First-principles data

As measured, Ga0.5Al0.5N (alloy, P63mc) has an electronic permittivity of 4.4 (film, in the basal plane, infrared ellipsometry). ordered Ga₀.₅Al₀.₅N [P3m1] (+1% (0001) biaxial strain, out-of-plane dimension fixed) was studied in PBEsol, where its minimum optical phonon frequency ω_min at the Γ point (imaginary modes negative) equals 183.9 1/cm, its orientationally averaged electronic relative permittivity ε_r,∞ equals 5.192, its orientationally averaged refractive index in the long-wavelength limit equals 2.279 and its refractive index difference n_e − n_o equals 0.029.

HgSn2 [Fm-3m] was studied in MACE-MPA-0 (machine-learned potential), where its ΔH_f equals 0.14 eV/atom.

Within PBEsol, CoAgGe₂ [Pmn2₁] (at 4.5 GPa) is found to have an atomic volume of 14.7 Å^3/atom.

TlIn [Imma] was studied in PET-MAD-S 1.6 (machine-learned potential), where its ΔH_f equals 0.02 eV/atom.

Experimentally, ZnS0.5Te0.5 (alloy) has a band gap of 2.36 eV. Within LDA, Zn2STe [P3m1] (remark: doubtful: the gap is so narrow that the bands may be crossed or inverted) is found to have a computed band-gap energy of 0.11 eV.

In experiments on Ga0.5Al1.5O3 (alloy, R-3c), the band gap is 7.88 eV (film, XPS energy-loss onset). ordered Ga₀.₅Al₁.₅O₃ [Cm] was studied in HSE06@PBE, where its computed band-gap energy equals 5.66 eV.

Within SevenNet-l3i5 (machine-learned potential), Y₂AsPSe₈ [I4̄m2] is found to have a G_H of 11.35 GPa, a Hill-averaged Young's modulus of 30.71 GPa, an elastic constant C11 of 44.28 GPa, an elastic constant C12 of 17.46 GPa, an elastic constant C13 of 33.49 GPa and an elastic constant C33 of 91.75 GPa.

Within PBE, TaVO5 [Pm] is found to have a computed minimum direct band gap of 1.420 eV.